First-principles data

[HSEsol] In₃GaAl₂P₆ (space group Pm): calculated largest spacing between adjacent energy levels near the Fermi level = 2.090 eV, calculated occupied-unoccupied gap = 2.090 eV
[HSE06 hybrid DFT] UPb₂TeO₈ (space group P2₁/c), neutral V_{O} (site 3 of 4), 24-atom cell (remark: doubtful): calculated largest spacing between adjacent energy levels near the Fermi level = 1.437 eV
[revPBE0] orthorhombic copper germanate, Mg_{Ge}, 1 in 6 (remark: not the ground state; doubtful): calculated largest spacing between adjacent energy levels near the Fermi level = 1.847 eV; vs lab value: undoped CuGeO3 (orthorhombic chain germanate, Pmma): band gap = 3.5 eV (optical absorption)
[DFT (PBEsol)] CaSi2O5 (space group P-1), Sn substituting for Si (site 5 of 5), 1 in 8: calculated largest spacing between adjacent energy levels near the Fermi level = 3.610 eV, calculated occupied-unoccupied gap = 3.610 eV
[HSE06 hybrid DFT] PbZrO3 (space group Imma): calculated largest spacing between adjacent energy levels near the Fermi level = 3.154 eV, calculated occupied-unoccupied gap = 3.154 eV
[HSE06 hybrid DFT] H2Pb3O3I2 (space group P-1): calculated largest spacing between adjacent energy levels near the Fermi level = 3.178 eV, calculated occupied-unoccupied gap = 3.178 eV
[HSE06 hybrid DFT] β-arsenic tritelluride (space group R3̄m): calculated largest spacing between adjacent energy levels near the Fermi level = 0.485 eV, calculated occupied-unoccupied gap = 0.485 eV; vs lab value: As2Te3 (amorphous): optical gap = 0.83 eV (300 K, liquid quenched)
[HISS] Ba2LaRuO6 (space group R-3), F substituting for O, 1 in 18 (remark: not the ground state; doubtful): calculated largest spacing between adjacent energy levels near the Fermi level = 1.069 eV